Computed values

* hexagonal MoNb₂Se₈W (space group #187): r2SCAN+D3(BJ) cell length a 3.377 angstrom, unit-cell edge length c 25.84 angstrom
* YCu6Ge2 (space group P4/mmm): r²SCAN cell length a 4.028 angstrom, unit-cell edge length c 8.006 angstrom
* TiRu4Ge3 (space group I4/mmm), Sc substituting for Ti, 1 in 4: r²SCAN cell length a 4.271 angstrom, unit-cell edge length c 12.07 angstrom, average of the 8 shortest interatomic distances from the doping site 2.677 angstrom, ΔV_atom/V_atom 0.558 %
* YScIn2N4 (space group Cmmm), O substituting for N (next to 4 In, 1 Sc and 1 Y), 1 in 16: r²SCAN cell length a 6.647 angstrom, b-axis lattice constant 9.376 angstrom, unit-cell edge length c 3.323 angstrom, average of the 6 shortest interatomic distances from the doping site 2.401 angstrom, ΔV_atom/V_atom 0.733 %
* fluorite-type platinum dialuminide, Sn-on-Pt substitution, on 1 of 16 sublattice sites: r²SCAN cell length a 5.936 angstrom, average of the 8 shortest interatomic distances from the doping site 2.775 angstrom, ΔV_atom/V_atom 1.591 %
* monoclinic As₂B₃Ga₂N₃ (space group #8): r²SCAN cell length a 10.60 angstrom, b-axis lattice constant 3.037 angstrom, unit-cell edge length c 7.753 angstrom, interaxial angle β in the conventional cell 119.8 °
* B20 AlPt (space group #198), Ag-on-Pt substitution, on 1 of 16 sublattice sites: r²SCAN cell length a 4.889 angstrom, average of the 7 shortest interatomic distances from the doping site 2.686 angstrom, ΔV_atom/V_atom 0.649 %
* Ba8Sb4OH2 (space group I4/mmm): r²SCAN cell length a 5.214 angstrom, unit-cell edge length c 37.99 angstrom; vs measured: a = 5.153, c = 37.917 Å (X-ray diffraction)
* rhombohedral GST124 (GeSb₂Te₄) (space group #160), Na-on-Sb substitution (site 2 of 2), on 1 of 8 sublattice sites: r2SCAN+rVV10 cell length a 4.193 angstrom, unit-cell edge length c 42.71 angstrom, average of the 6 shortest interatomic distances from the doping site 3.107 angstrom, ΔV_atom/V_atom -1.800 %
* Ba2WO5 (space group Pnma), Se substituting for O (site 3 of 4), 1 in 20: r²SCAN cell length a 7.464 angstrom, b-axis lattice constant 5.816 angstrom, unit-cell edge length c 12.25 angstrom, d_avg (doped site to nearest atom) 2.632 angstrom, ΔV_atom/V_atom 8.307 %
* monoclinic Ag₂Ca₃Ge₄ (space group #12), Sb-on-Ge substitution (3-fold site), on 1 of 12 sublattice sites: r²SCAN cell length a 11.26 angstrom, b-axis lattice constant 4.348 angstrom, unit-cell edge length c 8.577 angstrom, average of the 3 shortest interatomic distances from the doping site 2.810 angstrom, ΔV_atom/V_atom 1.633 %
* tetragonal Ca₅In (space group #123), Ag-on-In substitution, on 1 of 4 sublattice sites: r²SCAN (remark: doubtful: the k-mesh, or the interpolation on it, may be too coarse) cell length a 3.857 angstrom, unit-cell edge length c 15.25 angstrom, average of the 8 shortest interatomic distances from the doping site 3.260 angstrom
* cubic La₁₂Pd₂₅PtZn₈ (space group #221): r²SCAN cell length a 9.712 angstrom
* tetragonal CuORb (space group #139): r²SCAN cell length a 9.474 angstrom, unit-cell edge length c 5.824 angstrom; vs measured: a = 9.541, c = 5.812 Å (diffraction)
* tetragonal La₂Sb (space group #129): r²SCAN cell length a 4.684 angstrom, unit-cell edge length c 9.158 angstrom, D_calc 6.604 g/cm³, nearest-neighbor distance averaged over all atoms 3.321 angstrom, min. internuclear distance 3.312 angstrom; vs measured: La2Sb (I4/mmm): density = 6.87 g/cm³ (298 K, X-ray density)
* orthorhombic copper germanium sulfide (Cu₂GeS₃) (space group #44): r²SCAN cell length a 3.750 angstrom, b-axis lattice constant 11.10 angstrom, unit-cell edge length c 5.275 angstrom